1. NaCaAlF6 (P321): r2SCAN0 volume 13 Å³ per atom; vs experiment: volume 12.95 Å³/atom (diffraction)
2. rhombohedral Cs2 Pb2 S3 (R-3m): r2SCAN meta-GGA volume 42 Å³ per atom
3. rhombohedral B1 Be2 Cl2 K1 O3 (R32): r2SCAN+rVV10 volume 16 Å³ per atom
4. UO2(OH)2·H2O (Ima2): r2SCAN+rVV10 volume 10 Å³ per atom
5. monoclinic Na2 O6 Os1 V1 (P21/c): r2SCAN meta-GGA volume 10 Å³ per atom
6. cubic Co3 H1 Pt1 (Pm-3m): DFT (PBEsol) volume 10 Å³ per atom
7. monoclinic Ba2 Bi1 I1 O3 (P2/m): r2SCAN+rVV10 volume 27 Å³ per atom
8. rhombohedral I4 Mn1 Ni1 (R-3m): r2SCAN+rVV10 volume 31 Å³ per atom
9. low-pressure Mg3BN3: DFT (PBEsol) volume 12 Å³ per atom; vs experiment: volume 12.46 Å³/atom (diffraction)
10. PbLuO2F (P21/c): r2SCAN+rVV10 volume 16 Å³ per atom
11. cubic Co1 Mn1 Ni1 Zr1 (F-43m): r2SCAN meta-GGA volume 15 Å³ per atom
12. spinel CdAl2O4: r2SCANh volume 10 Å³ per atom
13. rhombohedral Lu2 Rh15 Ru2 (R-3m): r2SCAN meta-GGA volume 15 Å³ per atom
14. tetragonal As1 Na1 Ru1 (P4/nmm): r2SCAN meta-GGA volume 19 Å³ per atom
15. cubic Al4 Co1 O8 Zn1 (F-43m): r2SCAN+U volume 9 Å³ per atom
16. monoclinic Li1 Mn1 Sb1 Te3 (Cm): r2SCAN+rVV10 volume 27 Å³ per atom
17. orthorhombic Au1 Bi1 O1 S1 (Cmme): r2SCAN+rVV10 volume 18 Å³ per atom
18. tetragonal Cu1 K1 Te1 (P4/nmm): r2SCAN meta-GGA volume 27 Å³ per atom; vs experiment: Cu1 K1 Te1 (P63/mmc): volume 28.57 Å³/atom (diffraction)
19. LiNbO3-type LiOsO3: r2SCAN+rVV10 volume 10 Å³ per atom
20. tetragonal Ba3 O13 U4 (I4/mmm): r2SCAN meta-GGA volume 16 Å³ per atom
21. tetragonal Co1 Nb1 Pt2 (I4/mmm): r2SCAN meta-GGA volume 15 Å³ per atom
22. ThOF2 (P63/mmc): r2SCAN+rVV10 volume 13 Å³ per atom
23. rhombohedral F6 Mg1 Si1 (R-3): HSE06 hybrid DFT volume 12 Å³ per atom
24. Cs2AgInCl6 double perovskite (Fm-3m): r2SCAN+rVV10 volume 28 Å³ per atom; vs experiment: volume 28.68 Å³/atom (213 K, diffraction)